Computed values

Task: estimate the PET-OMat-S (machine-learned potential) result for Ni<sub>6</sub>FeMn (Fm-3m, no. 225).
Answer: lowest optical-branch frequency at the BZ center (negative for an imaginary mode) 131.8 cm^-1

Q: What does DFT (PBE) give for NbN (I41md) (remark: without LO-TO splitting)?
A: The highest Γ-point phonon frequency is 574 cm^-1.

Q: What does r2SCAN meta-GGA give for ordered Al<sub>0.25</sub>In<sub>0.5</sub>Ga<sub>0.25</sub>As (P-42m, no. 111) (ε_[001] = +1.6%, uniaxial) (remark: without LO-TO splitting)?
A: The highest Γ-point phonon frequency is 336 cm^-1.

Task: estimate the DFT (PBE) result for ordered Hf<sub>0.5</sub>Zr<sub>0.5</sub>C (R-3m, no. 166) (+1% equibiaxial strain in (0001)).
Answer: strain perpendicular to the (0001) plane -0.534 %

Q: What does DFT (PBE) give for FeMnGe (P6<sub>3</sub>/mmc, no. 194)?
A: The net magnetization is 0.91 μ_B/atom.

Q: What does DFT (PBE) give for CdPb<sub>3</sub>Se<sub>2</sub>Te<sub>2</sub> (R3m, no. 160) (shear strain of +2.25% between the [11-20] and [1-100] directions)?
A: The hole effective mass m<sub>h</sub>* harmonically averaged over directions is 0.382 mₑ, the elastic strain energy is 0.673 meV per atom and the shear stress is 0.236 GPa.

Q: What does HSE06 hybrid DFT give for a sheet of CeLaTe6 (+1% biaxial strain in its plane)?
A: The computed band-gap energy is 0.00 eV.

Task: estimate the DFT-LDA result for AlCuNi (F-43m, no. 216).
Answer: cell volume per atom 13.4 Å3/atom

Task: estimate the DFT (PBEsol) result for Ag3In4Sn (Pm).
Answer: cell parameter a 5.435 Å, unit cell dimension b 4.523 Å, unit-cell parameter c 7.239 Å, theoretical density 8.423 g/cm³, mean distance to the closest neighbouring atom 2.858 Å and β (conventional cell) 92.68 degrees

Q: What does DFT (PBE) give for Heusler MnNi<sub>2</sub>Ge (Fm-3m, no. 225)?
A: The net magnetization is 0.98 μ_B/atom.

Q: What does r2SCAN meta-GGA give for InHf<sub>3</sub>N<sub>4</sub> (Pm-3m, no. 221)?
A: The cell volume per atom is 11.9 Å3/atom.

Q: What does PET-MAD-S 1.6 (machine-learned potential) give for CdSnSeTe (Pmm2, no. 25)?
A: The lowest optical-branch frequency at the BZ center (negative for an imaginary mode) is 49.19 cm^-1.

Task: estimate the rev-vdW-DF2 result for 2H-CrSe<sub>2</sub> (-2% equibiaxial strain in (0001)).
Answer: cell parameter a 3.131 Å, unit-cell parameter c 12.89 Å, theoretical density 6.371 g/cm³, mean distance to the closest neighbouring atom 2.408 Å, shortest Cr nearest-neighbour distance 2.408 Å and longest Cr bond length in the first coordination shell 2.408 Å

Q: What does DFT (PBE) give for TiSnBa<sub>2</sub>O<sub>6</sub> (P4/mmm, no. 123)?
A: The hole effective mass m<sub>h</sub>* harmonically averaged over directions is 1.108 mₑ.

Q: What does PBE+D3(BJ) give for Mo<sub>3</sub>TaS<sub>7</sub>Te (Cm, no. 8) (-0.5% equibiaxial strain in (100))?
A: The cell volume per atom is 18.3 Å3/atom.

Task: estimate the DFT (PBEsol) result for Li2TaNbO6 (R3) (-1.5% uniaxial strain along [0001]).
Answer: cell volume per atom 10.4 Å3/atom

Task: estimate the DFT (PBEsol) result for C36 Co<sub>2</sub>Ta.
Answer: D(E) averaged from about 0.4 eV below to about 0.4 eV above E<sub>F</sub> 1.370 states/eV per atom, near-E<sub>F</sub> spin polarization -6.47 % and maximum local spin moment 0.216 Bohr magnetons

Task: estimate the PET-OMat-S (machine-learned potential) result for SnGaTi<sub>6</sub> (P-6m2, no. 187).
Answer: enthalpy of formation -0.30 eV per atom

Q: What does PET-OMAD-S+D3(BJ) (machine-learned potential) give for ordered In<sub>0.75</sub>Ga<sub>0.25</sub>Se (P3m1, no. 156)?
A: The C44 is 8.17 GPa.

Task: estimate the DFT (PBE) result for AlNiY<sub>3</sub>S<sub>7</sub> (P6<sub>3</sub>, no. 173) (remark: not the ground state).
Answer: cell volume per atom 20.2 Å3/atom

Task: estimate the PET-OMAD-S (machine-learned potential) result for Al<sub>2</sub>LuLaO<sub>6</sub> (I-42m, no. 121).
Answer: cell volume per atom 10.5 Å3/atom

Q: What does PW91 give for Co<sub>3</sub>Fe<sub>4</sub> (R-3m, no. 166) (at 2.5 GPa)?
A: The D(E) averaged from about 0.2 eV below to about 0.2 eV above E<sub>F</sub> is 1.297 states/eV per atom, the near-E<sub>F</sub> spin polarization is -40.89 % and the maximum local spin moment is 2.456 Bohr magnetons.

Task: estimate the r2SCAN+rVV10 result for Sc<sub>4</sub>BN<sub>5</sub> (C2/m, no. 12).
Answer: m<sub>e</sub>* 0.31 mₑ

Task: estimate the revTPSS result for In<sub>8</sub>AuCuMn<sub>2</sub> (P422, no. 89).
Answer: net magnetization 0.02 μ_B/atom

Task: estimate the DFT (PBEsol) result for Zn<sub>4</sub>MgCaAs<sub>4</sub> (P2/m, no. 10) (shear strain of +2.25% between the [100] and [010] directions).
Answer: mean distance to the closest neighbouring atom 2.559 Å, shortest As nearest-neighbour distance 2.472 Å and longest As bond length in the first coordination shell 2.966 Å

Task: estimate the revPBE+D3(BJ) result for BiAgSeTe (R3m, no. 160).
Answer: cell volume per atom 31.0 Å3/atom

Q: What does DFT (PBEsol) give for Ni<sub>3</sub>Pt<sub>2</sub>Co<sub>3</sub> (P4mm, no. 99)?
A: The enthalpy of formation is -0.07 eV per atom.

Task: estimate the r2SCAN meta-GGA result for ordered Ta<sub>0.5</sub>Nb<sub>0.5</sub>As<sub>0.5</sub>P<sub>0.5</sub> (Imm2, no. 44) (+1.5% equibiaxial strain in (001)).
Answer: cell volume per atom 16.9 Å3/atom

Task: estimate the MACE-MPA-0 (machine-learned potential) result for NbSnGe<sub>2</sub> (Pmm2, no. 25) (remark: doubtful: it relaxed to a cell whose proportions differ from the given one's by over 8%).
Answer: enthalpy of formation 0.35 eV per atom

As measured, unstrained GaYBa2Te5 (Cmc21) has a volume of 34.73 Å³/atom (153 K, diffraction).
Q: What does CHGNet 0.3.0+D3(BJ) (machine-learned potential) give for GaYBa<sub>2</sub>Te<sub>5</sub> (Cmc2<sub>1</sub>, no. 36) (ε_[001] = -2.4%, uniaxial)?
A: The cell volume per atom is 33.8 Å3/atom.

Task: estimate the DFT (PBE) result for Pd<sub>2</sub>CoFe (Fm-3m, no. 225).
Answer: net magnetization 1.40 μ_B/atom

Measurements on LiNi0.5Mn1.5O4 (P4332) find an ordered moment of 2.8 μB (for Mn, at 5 K, by neutron diffraction, on a powder).
Task: estimate the DFT (PBE) result for Mn<sub>3</sub>NiLi<sub>2</sub>O<sub>8</sub> (R-3m, no. 166) (remark: not the ground state).
Answer: maximum local spin moment 2.452 Bohr magnetons